Task: estimate the GGA-PBEsol result for ZrSn<sub>3</sub>S<sub>8</sub> (R-3m).
Answer: lowest optical phonon frequency at Γ (imaginary shown as negative) -26.24 cm-1

Q: What does GGA-PBEsol give for CdAg<sub>2</sub>Sn (Fm-3m)?
A: The enthalpy of formation is 0.04 eV per atom.

Task: estimate the GGA-PBE result for ZrTiSi2 (Pmmm) (remark: doubtful: the k-mesh, or the interpolation on it, may be too coarse).
Answer: D(E) averaged from about 0.2 eV below to about 0.2 eV above E<sub>F</sub> 0.502 states/eV per atom and average v<sub>F</sub> 4.693 10⁵ m/s

Task: estimate the HSE06@PBE result for Ge<sub>2</sub>Si (C2/m) ((010) biaxial strain, ε = +1%).
Answer: calculated energy gap 0.83 eV

Q: What does r²SCAN give for Co<sub>2</sub>RhNiP<sub>2</sub> (P-62m) (external pressure of 15 GPa) (remark: doubtful)?
A: The D(E) averaged from about 0.4 eV below to about 0.4 eV above E<sub>F</sub> is 0.708 states/eV per atom.

Task: estimate the PET-OMat-S (machine-learned potential) result for Co3RhAl4 (Im-3m).
Answer: bulk modulus B 176 GPa

Q: What does GGA-PBE give for Ge3Sn (R3m) (+1.5% uniaxial strain along [11-20])?
A: The average volume per atom is 27.2 Å^3/atom.

Task: estimate the LDA result for hexagonal InGaAl₂N₄ (P6̄m2) (at 4 GPa).
Answer: calculated E<sub>g</sub> (direct) 1.909 eV

Q: What does HSE06@PBE give for In<sub>2</sub>GaAlO<sub>6</sub> (R3)?
A: The calculated energy gap is 3.72 eV.

Task: estimate the GGA-PBE result for BaSnS2 (P21/c).
Answer: m<sub>e</sub>* 0.36 m₀

When ScBO3 (R-3c) is measured, the volume is 9.93 Å³/atom (diffraction).
Q: What does SCAN give for calcite-type ScBO<sub>3</sub>?
A: The average volume per atom is 10.0 Å^3/atom.

Task: estimate the GGA-PBEsol result for PdGeO<sub>2</sub> (R-3m) ((0001) biaxial strain, ε = +2.4%).
Answer: D(E) averaged from about 0.2 eV below to about 0.2 eV above E<sub>F</sub> 0.586 states/eV per atom, average v<sub>F</sub> 2.753 10⁵ m/s and average in-plane normal stress (+ tensile, − compressive) 4.141 GPa